Simulation summary

According to PBE+D3(BJ), the (11-20) surface of LaLuO3 (P3m1) (7.5 Å film) (remark: doubtful: it includes the strain energy of another functional's geometry) has a surface energy of 1.26 J/m2.

At the DFT-PBEsol level, a (100)-oriented marcasite-type copper diselenide surface (film thickness 7.5 Å) shows a surface energy of 0.58 J/m2.

According to DFT (LDA), Ga substituting for Li (site 2 of 2) in Li4BaNaSi2 (Pmm2) (25% Ga) has a density of states within about 0.4 eV of the Fermi level of 0.279 states/eV per atom.

Measurements on GeS (orthorhombic layered, Pnma) find an ionisation energy of 5.74 eV (XPS). According to HSE06@PBE, a 2D slab of α-germanium monosulfide (4-layer stack) has an ionization energy of 5.21 eV.

At the DFT-r2SCAN level, a Co dopant on a Mn site (Co_Mn) in orthorhombic MnFe2NiB2 (Fmm2) (1 out of 6) (remark: doubtful: it includes the strain energy of another functional's geometry) shows a substitution energy of 0.18 eV.

In the lab, Li2Sn5 (P4/mbm) shows a volume of 23.56 Å³/atom (diffraction). At the PET-OMat-S (machine-learned potential) level, Li2Sn5 (P4/mbm) shows a volume of 24.0 Å³/atom.

At the DFT-PBE level, monoclinic Co2Ag2Al3 (Cm) shows a volume of 14.8 Å³/atom.

According to DFT (LDA), F substituting for O in Sr2TiMnO6 (Fm-3m) (1 in 24) (remark: not the ground state) has a calculated widest gap near the Fermi level of 0.297 eV and a calculated gap between filled and empty levels of 0.000 eV.

According to DFT-PBEsol, hexagonal TiNbN2 (P-6m2) has an elastic constant C13 of 116.8 GPa, an elastic constant C33 of 791.8 GPa, an elastic constant C44 of 147.9 GPa, a Poisson's ratio (Hill average) of 0.243, a longitudinal speed of sound in a polycrystal of 8.939 km/s and a transverse speed of sound in a polycrystal of 5.207 km/s.

Experimentally, bulk PdSeS (alloy, Pbca) has a band gap of 0.65 eV. At the RPBE level, a (001)-oriented monoclinic PdSeS surface (P2_1/c) (film thickness 8.5 Å) shows a calculated band gap of 0.00 eV.

According to SevenNet-l3i5 (machine-learned potential), a Bi dopant on a Si site (Bi_Si) in hexagonal ordered Sn1.5Si1.5N4 (P-6) (1 out of 6) has a substitution energy of 5.27 eV.

At the MACE-MPA-0+D3(BJ) (machine-learned potential) level, tetragonal Zr2SnGeO8 (I-42m) shows a volume of 11.1 Å³/atom.

At the DFT-PBE level, a (010)-oriented monoclinic digallium triselenide surface (film thickness 12.0 Å) shows an ionization energy of 5.45 eV.

Measurements on GeO2 (P42/mnm) find a volume of 9.26 Å³/atom (diffraction). According to DFT-r2SCAN, cristobalite-type germanium oxide (P4_12_12) has a volume of 14.7 Å³/atom.

At the DFT-PBEsol level, L12 Fe3Ni shows a lattice constant a of 3.483 Å, a density of 8.888 g/cm³, a mean distance to the nearest neighbour of 2.463 Å and a shortest distance between two atoms of 2.463 Å.

According to PET-OMat-S (machine-learned potential), Zn5S3SeTe (Imm2) (remark: without LO-TO splitting) has a highest zone-center phonon frequency of 301 cm-1.

At the DFT (LDA) level, a (001)-oriented tetragonal ordered Ge0.5Si0.5O2 surface (P-42_1m) (film thickness 16.7 Å) shows an electron affinity of 5.81 eV.

At the DFT-PBE level, an O dopant on a C site (O_C) in triclinic Si3C (P-1) (1 out of 8) shows a density of states within about 0.4 eV of the Fermi level of 0.119 states/eV per atom.

According to r²SCAN+rVV10, the (001) surface of Co3B (Pnma) (4.3 Å film) has a net magnetic moment of 1.12 μB/atom.

At the DFT (LDA) level, a 2D slab of monoclinic In5GaTe2Se4 (Cm) (thickness 1 layer) (remark: doubtful) shows an ionization energy of 5.64 eV.

According to PBE0@PBE, trigonal CdZn5O6 (P3m1) has a calculated widest gap near the Fermi level of 2.429 eV and a calculated gap between filled and empty levels of 2.429 eV.

At the DFT-PBEsol level, tetragonal YRh2Ge2 (I4/mmm) shows a density of states within about 0.2 eV of the Fermi level of 0.473 states/eV per atom.

At the r²SCAN+D3(BJ) level, a (100)-oriented orthorhombic Cd2ZnTe3 surface (Imm2) (film thickness 4.5 Å) (remark: doubtful: it includes the strain energy of another functional's geometry) shows a surface energy of 0.33 J/m2.

At the PBEsol+D3(BJ) level, Pb substituting for Al (next to 4 As) in Al4PAs3 (Pmm2) (1 in 16) (remark: doubtful: the moment doesn't fit the electron count, so bands are partly filled on this k-mesh) shows a net spin moment of the cell of 0.767 μB and a largest spin moment on one atom of 0.105 μB.